[r2SCAN] MgPoF6 (R-3): density = 4.87 g/cm³, energy above competing phases = 29 meV/atom, cohesive energy = 4.02 eV/atom
[r2SCAN] AlGdO₃ (R3̄c, no. 167): density = 7.50 g/cm³, energy above competing phases = 10 meV/atom, cohesive energy = 6.80 eV/atom; vs lab value: AlGdO3 (perovskite, Pnma): density 7.4 g/cm³ (theoretical full density)
[PBE] Tl2SnS3 (Cmcm): volume = 29.6 Å³/atom; vs lab value: Tl2SnS3 (C2/m): volume 27.15 Å³/atom (diffraction)
[optB86b-vdW] Ag₂CO₃ (P2₁/m, no. 11): energy of formation = -0.81 eV/atom; vs lab value: formation enthalpy -506 kJ/mol (monoclinic, 298 K)
[r2SCAN+U] FeBrF2 (P4/nmm): density = 3.57 g/cm³, energy above competing phases = 79 meV/atom
[r2SCAN+rVV10] Cl₃NbS (P1̄, no. 2): calculated least direct gap = 1.98 eV
[r2SCAN] P₂Pd₂Sr (I4/mmm, no. 139): energy of formation = -0.91 eV/atom
[r2SCAN] CGe₃Hf₃Ta₂ (P6₃/mcm, no. 193): energy of formation = -0.81 eV/atom
[r2SCAN+rVV10] CrMn₃Te₄ (P6₃/mmc, no. 194): energy of formation = -0.48 eV/atom
[r2SCAN+U+rVV10 fit to orders] Cl₆TcV (P3̄1c, no. 163), transition: Néel: mean-field Néel temperature by the fit to orders = 362 K, Curie-Weiss temperature by the fit to orders = -495 K, magnon bandwidth by the fit to orders = 58 meV
[r2SCAN+U] Ag₃Mn₂O₅ (P1̄, no. 2): density = 7.31 g/cm³
[PBE] CdS (I41md): energy of formation = -0.34 eV/atom; vs lab value: CdS (P63mc): formation enthalpy -144 kJ/mol (298 K)